## TiCo₂Be [No. 225]
DFT-PBEsol results
volume per atom: 10 Å³ per atom

## YScGaN₃ [No. 8], -3% biaxial strain in the (001) plane
DFT-PBEsol results
volume per atom: 11 Å³ per atom

## Cd3SSeTe [P3m1]
SCAN results
volume per atom: 29 Å³ per atom

## ordered Mn₂Ga₀.₅Al₀.₅B₂ [No. 65]
MACE-MPA-0 (machine-learned potential) results
volume per atom: 9 Å³ per atom

## SnCSi₁₄ [No. 111]
DFT (LDA) results
volume per atom: 19 Å³ per atom

## PrN [No. 225], -0.5% biaxial strain in the (001) plane
SevenNet-0 (machine-learned potential) results
volume per atom: 18 Å³ per atom
experimental value: unstrained PrN (Fm-3m): volume 16.93 Å³/atom (diffraction)

## BaW₆O₁₈ [No. 183], -1.5% biaxial strain in the (0001) plane
PET-MAD-S 1.6 (machine-learned potential) results
volume per atom: 14 Å³ per atom

## ordered In₀.₈Ga₀.₂P [No. 44], +1.5% uniaxial strain along [001]
PET-OMat-S (machine-learned potential) results
volume per atom: 25 Å³ per atom

## ordered MgIn₀.₅Ga₁.₅O₄ [No. 166], -0.8% biaxial strain in the (0001) plane
DFT-PBEsol results
volume per atom: 11 Å³ per atom

## W₂CoNiSi₂ [No. 166]
DFT-PBEsol results
volume per atom: 15 Å³ per atom

## AuCu₅I₆ [No. 156], +1% biaxial strain in the (11-20) plane
MACE-MPA-0 (machine-learned potential) results
volume per atom: 29 Å³ per atom

## Sn2Si6C7Ge [P3m1], +0.8% biaxial strain in the (0001) plane
DFT (LDA) results
volume per atom: 13 Å³ per atom

## rhombohedral graphite (C), started as R-3m (form 1)
DFT (LDA) results
volume per atom: 9 Å³ per atom
experimental value: volume 8.74 Å³/atom (diffraction)

## NbS2 [P-3m1]
optB88-vdW results
volume per atom: 20 Å³ per atom

## Fe₃PdPtNi [No. 156]
DFT (LDA) results
volume per atom: 12 Å³ per atom

## SmB₅P [No. 99], +3.6% uniaxial strain along [001]
SevenNet-0 (machine-learned potential) results
volume per atom: 12 Å³ per atom

## Cs2PbSe3 [C2/m]
DFT-r2SCAN results
volume per atom: 42 Å³ per atom

## ordered Ba₀.₅Sr₀.₅TiO₃ [No. 44]
rigid-ion Morse (force field) results
remark: doubtful
volume per atom: 12 Å³ per atom

## B2 AlCo
DFT-r2SCAN results
volume per atom: 11 Å³ per atom

## ordered In₀.₅Ga₀.₅N [No. 156]
DFT-PBEsol results
volume per atom: 13 Å³ per atom

## SiGe₂Sb₄ [No. 11]
DFT-r2SCAN results
volume per atom: 33 Å³ per atom

## NbWSe4 [Cmmm]
DFT-PBEsol results
volume per atom: 22 Å³ per atom

## GaP [No. 166]
LAK results
volume per atom: 21 Å³ per atom
experimental value: GaP (F-43m): volume 20.24 Å³/atom (diffraction)

## ScAl₂BN₄ [No. 6]
DFT-PBEsol results
volume per atom: 10 Å³ per atom